When P substituting for Te (PTe) (site 2 of 2) in Ca4SeTe3 (space group Cmmm) (16.7% P) is calculated with PBEsol, the calculated largest energy gap near the Fermi level is 1.180 eV and the calculated electronic gap between occupied and empty levels is 0.000 eV.
We ran HSE06+D3(BJ) on As substituting for Se (AsSe) (site 2 of 5) in Sn4S3Se5 (space group P3m1) (1 in 15) (remark: doubtful: a missing or small moment may come from starting with too little spin, or none) and found that its calculated largest energy gap near the Fermi level is 0.833 eV, its total spin moment per cell is 0.000 μ_B and its largest single-site spin moment (m_max) is 0.000 μ_B.
We ran HSE06 on Ba3SeF3 (space group R-3) and found that its calculated largest energy gap near the Fermi level is 2.729 eV and its calculated electronic gap between occupied and empty levels is 0.982 eV.
When KPbIrH6 (space group P3m1) is calculated with TASK, the calculated largest energy gap near the Fermi level is 2.946 eV and the calculated electronic gap between occupied and empty levels is 2.946 eV.
We ran DD-r2SCANH on Ni substituting for Zn (site 2 of 2) in MgZn3O4 (space group C2/m) (8.33% Ni) and found that its calculated largest energy gap near the Fermi level is 3.586 eV, its calculated electronic gap between occupied and empty levels is 3.586 eV, its total spin moment per cell is 2 μ_B and its largest single-site spin moment (m_max) is 1.786 μ_B. Measurements on Mg0.25Zn0.75O (alloy, wurtzite, P63mc) find a band gap of 3.8 eV (film, 300 K, optical absorption).
We ran r²SCAN on Sn substituting for V in VSe (space group Cmcm) (1 in 16) and found that its calculated largest energy gap near the Fermi level is 0.710 eV and its calculated electronic gap between occupied and empty levels is 0.710 eV.
We ran r²SCAN on K4InBr5 (space group I4/m) and found that its calculated largest energy gap near the Fermi level is 3.294 eV and its calculated electronic gap between occupied and empty levels is 3.294 eV.
We ran HSE06 on Cu2CdGeSe4 (space group Pc) (remark: doubtful) and found that its calculated largest energy gap near the Fermi level is 0.914 eV. Experiment gives Cu2CdGeSe4 (stannite, I-42m) a band gap of 1.29 eV (300 K, indirect).